First-principles data

[DFT-LDA] NiIrPt [Imma], at p = 4.5 GPa: average DOS within approximately ±0.2 eV of the Fermi level = 1.523 states/eV per atom
[BEEF-vdW] CoFe2Si [Fm-3m]: E_f = -0.21 eV per atom
[DFT (PBEsol)] ordered In0.25Ga0.75Sb0.75As0.25 [R3m], uniaxially strained by -3% along [11-20]: mean atomic volume = 28.0 Å3/atom
[DFT (r2SCAN)] Cu4Ag2PdIn3Sn2 [Pm], uniaxially strained by +2% along [001]: lattice constant a = 7.569 Å, unit-cell parameter b = 4.330 Å, c = 14.56 Å, ρ = 8.199 g/cm3, mean nearest-neighbour (NN) spacing = 2.599 Å, shortest bond length from Sn to its first coordination sphere = 2.545 Å
[DFT-LDA] L21 ZrCo2Ga: average DOS within approximately ±0.2 eV of the Fermi level = 0.697 states/eV per atom, average band velocity magnitude at EF = 2.567 10⁵ m/s, spin polarization ratio near the Fermi energy = 25.07 %, maximum site-projected spin moment = 0.406 Bohr magnetons, MAE per atom (> 0 for easy axis) = 0.000 meV/atom, uniaxial magnetocrystalline anisotropy constant Ku (positive for easy axis) = 0.000 MJ/m³
[DFT (r2SCAN)] ordered Sb2S1.5Se1.5, two-dimensional (2D) nanosheet (remark: doubtful): ionisation energy = 5.64 eV
[rev-vdW-DF2] ZrVI6 [P-31m]: calculated band gap = 0.00 eV
[rVV10] SbSeCl [Pm]: mean atomic volume = 30.0 Å3/atom
[DFT-LDA] ZrVSi2O7 [C2], ferromagnetically ordered (remark: doubtful: it includes the strain energy of another functional's geometry): E_f = -2.98 eV per atom
[DFT (r2SCAN)] Mg6SnAl [P4/mmm], (100) biaxial strain, ε∥ = +1.5%, ε⊥ = 0: average DOS within approximately ±0.2 eV of the Fermi level = 0.400 states/eV per atom, strain-induced change in total energy = 3.570 meV/atom, average in-plane stress (σxx + σyy)/2 (tensile > 0) = 1.667 GPa
[hybrid DFT (HSE06)] RbLiPtF6 [P-31c] (remark: doubtful): electron effective mass m* = 5.95 m_e
[revPBE0] ZrMnRhGe [F-43m]: calculated minimum vertical band gap = 2.269 eV
[PBEsol+SOC] MnN [I4/mmm]: average DOS within approximately ±0.4 eV of the Fermi level = 0.544 states/eV per atom, maximum site-projected spin moment = 2.898 Bohr magnetons, largest single-atom μ_orb (magnitude) = 0.003 Bohr magnetons [observed: MnN (theta-MnN, tetragonally distorted NaCl type, I4/mmm): ordered moment 3.3 μB (for Mn, 300 K, neutron powder diffraction)]
[DFT (r2SCAN)] VPd5 [Cmmm], (100) plane strained biaxially by -1.6%: spin polarization ratio near the Fermi energy = 48.21 %, maximum site-projected spin moment = 1.540 Bohr magnetons, strain-induced change in total energy = 4.562 meV/atom, average in-plane stress (σxx + σyy)/2 (tensile > 0) = -3.293 GPa
[DFT (PBEsol)] Mg3Y4Ga [P4/mmm]: E_f = -0.24 eV per atom
[hybrid DFT (HSE06)] Re2AlGaSi2 [P4mm]: calculated band gap = 0.97 eV